Computed values

When TiHfSi$_{2}$ (010) [P2$_{1}$/m] (3.7 Å film) is calculated with PBEsol, the density of states within about 0.2 eV of the Fermi level is 0.732 states/eV per atom.

When the (110) surface of Fe5Co2 [C2/m] (11.5 Å film) is calculated with PBEsol, the surface energy is 2.96 J/m².

When Si$_{2}$CGe [R3m] is calculated with PBEsol, the density of states within about 0.2 eV of the Fermi level is 0.226 states/eV per atom and the mean Fermi velocity is 6.886 10⁵ m/s.

We ran LDA on the (100) surface of SnGeSi [C2/m] (6.2 Å film, hydrogen-capped) and found that its theoretical smallest direct gap is 0.990 eV.

We ran r²SCAN on N$_{O}$ (next to 1 Ir and 2 Nb) in VNbIr$_{2}$O$_{8}$ [Pmmm] (1 in 16) and found that its density of states within about 0.4 eV of the Fermi level is 0.387 states/eV per atom, its spin polarisation near the Fermi level is 23.69 %, its net spin moment of the cell is 1.314 μB and its largest spin moment on one atom is 0.870 μB.

When O$_{N}$ (site 3 of 3) in Nb$_{5}$HfN$_{6}$ [P$\bar{6}$m2] (16.7% O) is calculated with PBEsol, the density of states within about 0.4 eV of the Fermi level is 0.286 states/eV per atom.

We ran PET-MAD-S 1.6 (machine-learned potential) on Al$_{2}$CTe (11$\bar{2}$0) [R3m] (16.3 Å film) and found that its surface energy is 0.21 J/m².

We ran PBE on Al$_{2}$CS (11$\bar{2}$0) [R3m] (6.9 Å film) and found that its surface energy is 1.17 J/m².

We ran r²SCAN on the (001) surface of MgO [Fm-3m] (4.2 Å film) and found that its ionization energy is 5.54 eV. Measurements on MgO (Fm-3m) find an ionisation energy of 9.1 eV (UPS).

We ran PBEsol on LiRbO [P6$_{3}$/mmc] and found that its theoretical widest gap near the Fermi level is 2.201 eV and its theoretical gap between filled and empty levels is 2.201 eV.

When Bi substituting for Mo in TiMoS4 [P-6m2] (1 in 4) is calculated with optB88-vdW, the density of states within about 0.4 eV of the Fermi level is 0.419 states/eV per atom.

We ran HSE06 on PtMnS$_{4}$ [P2/m] and found that its theoretical band gap is 0.00 eV.

We ran PBE on Nb2AsP [Imm2] (remark: doubtful) and found that its density of states within about 0.2 eV of the Fermi level is 0.176 states/eV per atom and its mean Fermi velocity is 3.084 10⁵ m/s.

We ran PBEsol on the (100) surface of MgGaN [P4/nmm] (4.8 Å film) (remark: doubtful) and found that its work function is 4.17 eV.

We ran MACE-MPA-0+D3(BJ) (machine-learned potential) on HgZnSSe (11$\bar{2}$0) [P3m1] (6.2 Å film) and found that its surface energy is 0.42 J/m².

When Cl$_{O}$ (site 2 of 4) in Ti$_{2}$ZrHfO$_{8}$ [Cmm2] (1 in 16) is calculated with LDA, the lattice constant a is 6.552 Å, the lattice constant b is 6.888 Å, the lattice constant c is 6.216 Å, the mean distance from the doped site to its 3 nearest neighbours is 2.445 Å and the change in volume per atom is 4.552 %.

We ran PW91 on an atomically thin sheet of In$_{6}$Se$_{5}$S (remark: doubtful) and found that its electron affinity is 4.34 eV.

We ran MACE-MPA-0+D3(BJ) (machine-learned potential) on MgV2O6 [Amm2] and found that its volume is 15.3 Å³ per atom. Experiment gives MgV2O6 (C2/m) a volume of 11.28 Å³/atom (diffraction).

When a sheet of Bi3SbTe6 [Pm] (2 layers) is calculated with r2SCAN+D3(BJ), the mean distance to the nearest neighbour is 3.056 Å, the height between the outermost atoms is 17.99 Å and the mean spacing of the layers is 10.48 Å.

We ran HSE06 on an atomically thin sheet of BN [P$\bar{6}$m2] (1 layer) and found that its theoretical band gap is 5.64 eV. In the lab, BN (P-6m2) shows an optical gap of 5.83 eV (film, 1 layer, UV-vis absorption).

We ran HSE06@PBE on chalcopyrite CdGeP$_{2}$ (110) (6.1 Å film) and found that its theoretical band gap is 1.27 eV. In experiments on bulk CdGeP2 (I-42d), the band gap is 1.8 eV (77 K, direct, E parallel c, photoluminescence).

We ran rev-vdW-DF2 on Ti$_{3}$HfSi$_{2}$Ge$_{2}$ [Pm] (remark: doubtful: the average over energy may be far from the value at the Fermi level itself, and can even change the other way) and found that its density of states within about 0.4 eV of the Fermi level is 0.479 states/eV per atom.

When Bi$_{Se}$ in MoWSeTe$_{3}$ [P3m1] (1 in 4) is calculated with MS2, the theoretical widest gap near the Fermi level is 0.453 eV and the theoretical gap between filled and empty levels is 0.000 eV.

We ran PBEsol on ZnCa$_{2}$N$_{2}$ [I4/mmm] and found that its formation energy is -0.77 eV per atom. As measured, ZnCa2N2 (I4/mmm) has a formation enthalpy of -379 kJ/mol (298 K, calorimetry).

We ran r²SCAN on neutral C$_{Si}$ (site 2 of 2) in SnSi$_{5}$C$_{6}$ [P31m] (36-atom cell) and found that its mean outward shift of the defect site's first shell of neighbours is -0.203 Å and its largest shift of a host atom is 0.210 Å.

We ran PBE on Na2TaAsO6 [R-3] and found that its bulk modulus is 160 GPa.

We ran PET-OMAD-S+D3(BJ) (machine-learned potential) on Mg4CdS5 [I-4m2] and found that its lowest optical phonon at the zone centre (negative if imaginary) is 49.41 cm⁻¹.

We ran PW91 on NbTaAsP (010) [Imm2] (3.4 Å film) (remark: doubtful: the gap is so narrow that the bands may be crossed or inverted) and found that its theoretical band gap is 0.02 eV.

We ran PBEsol on In$_{2}$LaCa [I4/mmm] and found that its formation energy is -0.54 eV per atom.

When the (001) surface of SeS [P4/mmm] (16.5 Å film) is calculated with r²SCAN, the work function is 5.60 eV.

When Ga$_{2}$Li$_{2}$SeS$_{3}$ [Cm] is calculated with PET-OMAD-S (machine-learned potential), the volume is 20.4 Å³ per atom.

We ran r²SCAN on 2H-MoSe$_{2}$ (under +3% of biaxial strain in the (0001) plane) and found that its theoretical widest gap near the Fermi level is 0.693 eV and its theoretical gap between filled and empty levels is 0.693 eV. Measurements on unstrained MoSe2 (2H, P63/mmc) find a band gap of 1.16 eV (single crystal, 300 K, FTIR transmission).